Calculated properties

## Cs2NaSbBr6 in Fm-3m
r2SCAN+rVV10 results
G-modulus: 11 GPa
E: 28 GPa

## ordered ZnSe0.8S0.2 in Imm2
HSE06 results
theoretical direct band gap: 2.57 eV
expt.: ZnSe0.8S0.2 (P63mc): band gap = 2.84 eV (nanostructure, UV-vis absorption edge)